DFT results

Calculations on 3C-CSi (F-43m) with PBEsol yield a volume of 10.3 Å³ per atom. In the lab, it shows a volume of 10.35 Å³/atom (diffraction).
Calculations on CrOs3 (Pmmn) with r²SCAN yield a volume of 13.4 Å³ per atom.
With PBEsol, we obtain for MnRh2Sc (P4/mmm) a theoretical band-gap energy of 0.00 eV.
With rVV10, we obtain for C8H4Cl2N2 (C2/c) (at 1 GPa) a me* of 3.15 m0.
Calculations on ordered Ge0.5Sn0.5S0.25Te0.625Se0.125 (P2/m) (+1.5% biaxial strain in the (001) plane) with r²SCAN yield an a-axis lattice constant of 7.412 angstrom, a cell parameter along the b axis of 4.290 angstrom, a c-axis lattice parameter of 13.92 angstrom, a density ρ of 5.896 g/cm3, an average nearest-neighbor distance ⟨dNN⟩ of 2.942 angstrom and a distance from S to its farthest first-shell neighbor of 2.852 angstrom.
Calculations on GeNi2V (P2_1/m) with LDA yield an average DOS within approximately ±0.2 eV of the Fermi level of 0.779 states/eV per atom.
Calculations on ordered InSe0.5S0.5 (P-6m2) (+2% biaxial strain in the (0001) plane) with GW (G0W0 from PBE) yield a theoretical band-gap energy of 0.76 eV.
Calculations on Bi2Mn6P (P-62m) (spins ferromagnetic) with optB88-vdW (remark: doubtful: it includes the strain energy of another functional's geometry) yield a ΔHf of 0.18 eV atom⁻¹.